Simulation summary

BaGeAs (space group P-6m2, No. 187) | PBEsol | bulk modulus: 47 GPa
NbO (space group P4/nmm, No. 129) | optPBE-vdW | V/N: 11.9 A^3/atom; vs experimental value: NbO (Pm-3m): volume 12.44 Å³/atom (diffraction)
CsAuCdSe2 (space group Cmme), +0.75% biaxial strain in the (001) plane | PBEsol | energy difference ΔE with respect to the unstrained lattice: 0.246 meV atom⁻¹ | average in-plane stress (tensile positive): 0.173 GPa
MgTlBiCl6 (space group P312) | r2SCAN | hole effective mass (harmonic mean over directions): 1.953 mₑ